Simulation summary

Task: estimate the PET-OMat-S (machine-learned potential) result for Al₂CoPt₂MnTi₂ (C2) (remark: not the ground state).
Answer: bulk modulus 177 GPa

Task: estimate the rVV10 result for C14H8Fe2N6O4S4 (P-1) (at 2 GPa).
Answer: magnetization M 0.1 Bohr magnetons per atom

Task: estimate the mBEEF result for Al₅CuFeLa (Imm2) (+2.25% shear strain between [001] and [010]).
Answer: density of states within about 0.2 eV of the Fermi energy 0.484 states/eV per atom

Q: What does HSE06 give for CuPt₈ (I4/mmm)?
A: The density of states within about 0.2 eV of the Fermi energy is 0.689 states/eV per atom.

Q: What does r2SCAN give for Sc₂Y₃SiTe₅ (C2/m) (-0.8% biaxial strain in the (010) plane)?
A: The a is 13.43 angstrom, the unit cell dimension b is 6.012 angstrom, the c is 8.422 angstrom, the theoretical density is 5.275 g/cm³, the mean nearest-neighbor separation is 2.895 angstrom and the shortest Si–neighbor distance in the first coordination shell is 2.741 angstrom.

Q: What does r²SCAN+rVV10 give for MoO3 (P6/mmm)?
A: The formation enthalpy is -1.7 eV per atom.
Experimentally, MoO3 (Pnma) has a formation enthalpy of -746.1 kJ/mol (298 K).

Q: What does PBEsol+DMFT give for VCaO₂H (P4/mmm)?
A: The calculated bandgap is 0.0 eV.

Task: estimate the r²SCAN+D3(BJ) result for C₃₄H₂₂S₄ (C2/m) (at 1 GPa).
Answer: average volume per atom 10 Å^3/atom
As measured, C34H22S4 (C2/m) at ambient pressure has a volume of 11.16 Å³/atom (150 K, diffraction).

Q: What does LDA give for Mg2BeCd2HgS6 (Pm)?
A: The CBM effective mass is 0.18 m0.

Task: estimate the PBEsol result for AuSbS (C2/m).
Answer: calculated bandgap 0.0 eV

Q: What does PBEsol give for IrLiRbCl₆ (P312)?
A: The theoretical density is 3.322 g/cm³, the mean nearest-neighbor separation is 2.439 angstrom, the a is 6.283 angstrom, the c is 7.272 angstrom and the ⟨d⟩ from the Rb site to its 6 NNs is 3.239 angstrom.

Q: What does r2SCAN give for HgPb₄S₃Se₂ (I4/mmm) (remark: doubtful: the gap is so narrow that the bands may be crossed or inverted)?
A: The calculated direct band gap is 0.841 eV.

Task: estimate the HSE06+D3 result for ZrSn2S4Se2 (Cm).
Answer: average volume per atom 25 Å^3/atom

Q: What does HSE06 give for Au3NbS3Se (R3m)?
A: The average volume per atom is 27 Å^3/atom.

Task: estimate the LDA result for MnZn (P4/mmm) (on the lattice of MnAl).
Answer: magnetization M 1.4 Bohr magnetons per atom

Q: What does r2SCAN give for InGa2BP4 (Amm2)?
A: The calculated bandgap is 0.7 eV.

Q: What does HSE06 give for Al₆GaIn₃As₆Sb₄ (C2)?
A: The calculated direct band gap is 1.385 eV.

Task: estimate the PBEsol result for Al₂MnV (P4/mmm) (-1.5% biaxial strain in the (001) plane).
Answer: magnetization M 0.6 Bohr magnetons per atom

Q: What does r2SCAN give for Sn₂Ru (I4/mcm)?
A: The average volume per atom is 20 Å^3/atom.
In the lab, it shows a volume of 19.37 Å³/atom (diffraction).

Task: estimate the r²SCAN+rVV10 result for SnGeSe₂ (Pmn2₁).
Answer: CBM effective mass 0.32 m0

Q: What does PET-OMAD-S (machine-learned potential) give for IrNb (P4/mmm)?
A: The average volume per atom is 16 Å^3/atom.
As measured, it has a volume of 15.68 Å³/atom (diffraction).

Q: What does HSE06 give for Ni₂Pt₂CoMn (P2/m)?
A: The density of states within about 0.2 eV of the Fermi energy is 0.184 states/eV per atom, the DOS spin polarization near E_F is -0.19 % and the highest spin magnetic moment among all atomic sites is 4.096 μ_B.

Q: What does WC give for Pd₂ZrZn (P6₃/mmc) (on the lattice of MgZrPd2)?
A: The density of states within about 0.2 eV of the Fermi energy is 0.592 states/eV per atom.

Q: What does PBEsol+DMFT give for Pt₄TiZr₂Si₄ (Immm) (-2.4% uniaxial strain along [010])?
A: The long-time d-shell moment in the paramagnet (maximum over sites) is 0.205 μ_B, the maximum short-time (τ = 0) d-shell moment is 1.626 μ_B and the quasiparticle mass enhancement is 1.096.